SiCP2 in P1 | r2SCAN (remark: doubtful: the gap is so narrow that the bands may be crossed or inverted) | calculated band gap 0.12 eV
MgIn7La4Pt2Li2 in P1, -1% biaxial strain in the (001) plane | HSE06 | near-Fermi-level density of states (DOS, window half-width ≈ 0.4 eV) 0.508 states/eV per atom
intermetallic Be4FePb in F-43m | PET-OMat-S (machine-learned potential) | formation enthalpy 0.28 eV per atom
Xe in Im-3m, under 1.5 GPa pressure | HSE06+D3 | atomic volume 52.1 Å³/atom
In3B3As4Sb2 in P3m1 | r2SCAN | optical reflectivity at a wavelength of 589 nm 35.24 % | real part of the complex refractive index at 589 nm 3.683 | 589 nm extinction coefficient 0.904 | real part of the complex refractive index at 193 nm 1.186 | 193 nm extinction coefficient 2.623
titanium molybdenum iridium oxide (TiMoIrO9) in P4mm | LDA (remark: doubtful: it includes the strain energy of another functional's geometry) | formation enthalpy -1.73 eV per atom
TiPdGe in P-6m2 | HSE06 | formation enthalpy -0.75 eV per atom
ordered Si0.4Ge0.6 in R3m, under 3 GPa pressure | GFN1-xTB (tight binding) (remark: doubtful: the gap is so narrow that the bands may be crossed or inverted) | calculated direct gap Eg,dir 1.098 eV
GeAs4STe6 in P-3m1 | rev-vdW-DF2 | atomic volume 26.8 Å³/atom
calcium copper cadmium phosphide (Ca3Cu2Cd2P4) in P-3m1, at the lattice parameters of Ca3Cu2Zn2P4 | PBEsol | bulk elastic modulus 96 GPa
AgCNSe in Pnnm, +2.4% biaxial (010) strain at constant perpendicular cell length | r2SCAN | ⟨dNN⟩ 1.589 Å | shortest bond length from N to its first coordination sphere 1.169 Å | maximum first-shell bond length around nitrogen 1.169 Å
BaSrMgLaTe4 in P2/m | PBEsol | ΘD (elastic) 201.4 K
rock-salt NpS | PBEsol | density 11.38 g/cc | ⟨dNN⟩ 2.697 Å | cell length a 5.395 Å | S-site bond length averaged over the 6 nearest neighbours 2.697 Å; vs measured: a = 5.527 Å (300 K)
intermetallic MnGaAl3 in Imma, under biaxial strain of +1.5% in the (001) plane | PBEsol | near-Fermi-level density of states (DOS, window half-width ≈ 0.2 eV) 0.422 states/eV per atom | spin polarisation in the vicinity of the Fermi level -0.33 % | highest spin moment of any atom 0.732 μB | strain-induced change in total energy 5.141 meV atom⁻¹ | ⟨σ∥⟩ (tension positive) 3.588 GPa
Sr2RhAl in R3m | r2SCAN | bulk elastic modulus 28 GPa
intermetallic FeAu12In3 in P4/mmm | MACE-MPA-0 (machine-learned potential) | atomic volume 18.4 Å³/atom
pyrite-type GeN2 in Pa-3 | TASK | conduction-band effective mass 0.51 m₀
BeCu2GeS4 in I-4, -1.5% biaxial strain in the (001) plane | HSE06 | threshold energy for strong absorption (10 per micrometer) 3.145 eV | optical reflectivity at a wavelength of 589 nm 20.61 % | real part of the complex refractive index at 589 nm 2.663 | 589 nm extinction coefficient 0.000 | real part of the complex refractive index at 193 nm 2.970 | 193 nm extinction coefficient 1.258
copper chromium selenide (CuCr5Se8) in F-43m, under biaxial strain of +2.4% in the (001) plane | LAK | magnetic moment per atom 1.07 μ_B/atom
SnGe4S3Te2 in R3m | r2SCAN | calculated band gap 0.48 eV
CrHfCN in Fdd2 | RPA@PBEsol (remark: doubtful: it includes the strain energy of another functional's geometry) | energy per atom referenced to the I-4m2 atomic arrangement -3.661 meV atom⁻¹
Ga6PAs2Sb3 in P1 | PET-MAD-S 1.6 (machine-learned potential) | atomic volume 25.3 Å³/atom
intermetallic MgNbRh2 in Fm-3m | PBEsol | formation enthalpy -0.47 eV per atom
zirconium oxide (Zr3O) in R-3c, +3% biaxial (11-20) strain at constant perpendicular cell length | HSE06 | calculated band gap 0.00 eV
intermetallic NbWCu2Al4 in C2 | r2SCAN | near-Fermi-level density of states (DOS, window half-width ≈ 0.4 eV) 0.558 states/eV per atom
CdHfF6 in P4/mmm | HLE17 | median photon energy hν for optical transitions 12.16 eV
intermetallic UCoAl4 in P-62m, ε_[0001] = +3%, uniaxial | r2SCAN (remark: doubtful) | atomic volume 16.7 Å³/atom; vs measured: unstrained UCoAl4 (P-62m): volume 16.61 Å³/atom (293 K, diffraction)
PtCoNi4 in Pmmm, on the lattice of MnCoNi4 | SCAN+rVV10 | near-Fermi-level density of states (DOS, window half-width ≈ 0.2 eV) 0.842 states/eV per atom | spin polarisation in the vicinity of the Fermi level -63.89 % | highest spin moment of any atom 1.990 μB
lead sulfide (Pb2S3) in P21/c, under 0.5 GPa pressure | HSE06 | calculated band gap 0.45 eV
CH4N2Se in P21212 | rVV10 | calculated direct gap Eg,dir 2.873 eV
magnesium sulfide (MgS) in P63mc, initial space group P63mc | vdW-DF-cx (remark: doubtful: it includes the strain energy of another functional's geometry) | formation enthalpy -1.54 eV per atom; vs measured: MgS (Fm-3m): formation enthalpy -346 kJ/mol (298.15 K)
SrCaFePbO6 in F-43m | BEEF-vdW | near-Fermi-level density of states (DOS, window half-width ≈ 0.2 eV) 0.215 states/eV per atom | spin polarisation in the vicinity of the Fermi level -45.50 % | highest spin moment of any atom 2.901 μB